Calculated properties

rock-salt thallous chloride, neutral vacant thallium site (Va_{Tl}), thallium-rich, 32 atoms/cell / PET-OMat-S (machine-learned potential) / E_form: 1.71 eV
SbTiO3 [R3m] / r2SCAN / magnetic moment: 0.20 μB per atom
barium tungstate [I4_1/amd] / r2SCAN / theoretical E_g^dir: 4.957 eV
Sc2Ge2S5 [P-3m1] / PBE (remark: doubtful: it includes the strain energy of another functional's geometry) / formation energy per atom: -1.18 eV per atom
HfZrSO3 [Amm2] / TPSS (remark: doubtful: it includes the strain energy of another functional's geometry) / formation energy per atom: -2.92 eV per atom
CdMnBr2Cl2, two-dimensional structure / PBE / magnetic moment: 0.83 μB per atom
Hf3NbTi4Si8 (hafnium niobium titanium silicide) [Pmm2] / AM05 (remark: doubtful: it includes the strain energy of another functional's geometry) / formation energy per atom: -0.57 eV per atom
orthorhombic ZnGeN2 [Pna21], (100) surface, 10.9 Å film / PET-MAD-S 1.6+D3(BJ) (machine-learned potential) / specific surface energy: 2.07 J/m²
metallic lithium [Im-3m] / r²SCAN+D3(BJ) / compression modulus: 14 GPa; vs measured: bulk modulus = 13.3 GPa (single crystal, from single-crystal elastic constants)
ordered In0.5Ga0.5AlO3 [Cm] / mBJ / direction-averaged hole mass m_h (harmonic mean): 3.106 mₑ
pyrite-type platinum diantimonide [Pa-3], silicon incorporated on the antimony sublattice (Si_{Sb}), 1 in every 32 substituted / r²SCAN+D3(BJ)-ATM (remark: doubtful: it includes the strain energy of another functional's geometry) / energy of substitution: 0.59 eV
cobalt aluminide [R-3m], (10-10) slab, d_slab = 4.6 Å / r2SCAN / density of states N(E) averaged over approximately E_F ± 0.2 eV: 0.412 states/eV per atom / spin polarization near the Fermi level: 5.30 % / maximum site-projected spin moment: 1.711 μB
SrPbHfTiO6 [Pmmm] / PBE0 (remark: doubtful: it includes the strain energy of another functional's geometry) / ΔE_mix vs. P4/mmm Sr2HfTiO6 and P4/mmm Pb2HfTiO6: -0.472 meV atom⁻¹
sodium lutetium sulfide [R-3m], potassium incorporated on the sodium sublattice (K_{Na}), 1 in every 7 substituted / PET-OMAD-S (machine-learned potential) / energy of substitution: 0.05 eV
AgCuClBr [P3m1] / PBEsol / volume per atom: 23.5 Å³ per atom
Mg2VBr6 (magnesium vanadium bromide) [P-31m] / PBEsol / G_Hill: 22.61 GPa / modulus of elasticity (Hill average): 58.01 GPa / C11: 72.09 GPa / C12: 30.13 GPa / C13: 32.01 GPa